Cs3Bi2I6Cl3 (space group P-3m1), r2SCAN+rVV10 optimized structure by QSGW → calculated least direct gap 4.04 eV [observed: band gap 2.07 eV]
Ba3P3O10Cl (space group Pca2_1) by BLYP → volume 18.1 Å³/atom [observed: volume 16.64 Å³/atom (293 K, diffraction)]
YTe3 (space group Cmcm) by LAK → lattice constant a 4.379 Å, lattice constant b 27.065 Å, lattice constant c 4.380 Å
AgPd(IO3)3 (space group P-1) by HSE06+D3 → calculated band gap 3.42 eV
beta-CdTeO3 (space group Pnma) by r2SCAN meta-GGA → formation energy -1.26 eV/atom [observed: CdTeO3 (amorphous): formation enthalpy -618 kJ/mol]
CaCu5-type LaNi5 (space group P6/mmm) by r2SCAN meta-GGA → spin moment of Ni 0.50 μB
NaMnF3 (space group Pnma) by AM05 → isotropic shear modulus 25.9 GPa, isotropic Young's modulus 68.1 GPa, isotropic Poisson's ratio 0.312, elastic constant C11 109 GPa, elastic constant C12 40.7 GPa, elastic constant C13 48.6 GPa
K2Mo3O10 (space group C2/c) by HSE06+D3 → calculated least direct gap 4.97 eV
Nowotny chimney-ladder Mn15Si26 by DFT (PBE) → lattice constant a 5.491 Å, lattice constant c 65.028 Å [observed: a = 5.52 Å (Nowotny chimney ladder, tetragonal)]
ulexite (NaCaB5O6(OH)6·5H2O) by PBE0 → formation energy -1.70 eV/atom
NaSb (space group P2_1/c) by optB86b-vdW → volume 29.5 Å³/atom [observed: volume 29.80 Å³/atom (diffraction)]
Sc5Ge3 (space group P6_3/mcm) by revPBE+D3 → formation energy -0.95 eV/atom
BaLa2In2Se7 (space group Pbam) by r²SCAN0 → lattice constant a 12.209 Å, lattice constant b 13.030 Å, lattice constant c 4.208 Å
Ba6Al4(B6O13)(B6O14)(BO3)2 (space group P-1) by r²SCAN+rVV10 → cohesive energy 6.69 eV per atom
Ba3Dy2P4S16 (space group Pbcn) by RPBE → volume 27.8 Å³/atom [observed: volume 24.72 Å³/atom (293 K, diffraction)]
cubic FeGe by RPBE → longitudinal speed of sound 5.45 km/s, transverse speed of sound 3.05 km/s, Debye temperature 429 K [observed: Debye temperature 390 K (cubic B20, single crystal, calorimetric, low-temperature specific heat)]